Formula, Space group, Method, Formation energy per atom [eV/atom], experimental value
CaCF, C2/m, DFT (r2SCAN), -2.18, -
monoclinic U2La5S12, C2/m, r2SCAN+rVV10, -2.21, -
monoclinic NbZr2Se4, C2/m, DFT (r2SCAN), -1.32, -
EuSn2Br6, R-3m, r2SCAN+rVV10, -1.27, -
triclinic Li3B7O12, P-1, DFT (r2SCAN), -2.59, -
orthorhombic Al3Ga, Pmmm, DFT (r2SCAN), 0.05, -
tetragonal Al2MoTi5, I4/mmm, DFT (r2SCAN), -0.28, -
monoclinic PaCuBa3S6, Cc, r2SCAN+rVV10, -2.00, -
tetragonal Zn2ScCa, P4/mmm, DFT (r2SCAN), -0.27, -
monoclinic CuSO4 (copper sulphate), P2_1/m, r2SCAN+rVV10, -1.16, "CuSO4 (orthorhombic, Pnma): formation enthalpy -769.9 kJ/mol (298 K)"
Ag2Cd(CO3)2, R-3, DFT (r2SCAN), -1.11, -
trigonal Be8PtV3, P3m1, DFT (r2SCAN), -0.39, -
tetragonal Zr3Si2, P4/mbm, DFT (r2SCAN), -0.93, "formation enthalpy -92 kcal/mol, or -0.798 eV/atom (tetragonal)"
tetragonal In8Mg4Ba, I4/mmm, DFT (r2SCAN), -0.24, -
tetragonal AuPd5Sb, P4/mmm, DFT (r2SCAN), -0.25, -
tetragonal OsLa2O5, I4/m, DFT (r2SCAN), -2.84, -
V2W3Mo4, P-3m1, DFT (r2SCAN), -0.10, -
orthorhombic La2SeS2, Immm, r2SCAN+rVV10, -2.38, -
tetragonal MoTi3C4, I4/mmm, DFT (r2SCAN), -0.77, -
monoclinic TiPtS4, P2/m, r2SCAN+rVV10, -0.90, -
ScMgRh4Al2, P4/mmm, DFT (r2SCAN), -1.04, -
orthorhombic SnNiCu2, Pmmn, DFT (r2SCAN), -0.02, "SnNiCu2 (alloy, Fm-3m): formation enthalpy -56.39 kJ/mol (298 K, tin solution drop calorimetry)"
tetragonal Pt5WV4, P4/mmm, DFT (r2SCAN), -0.55, -
hexagonal Ga3Sc10Sb3, P-62m, DFT (r2SCAN), -0.81, -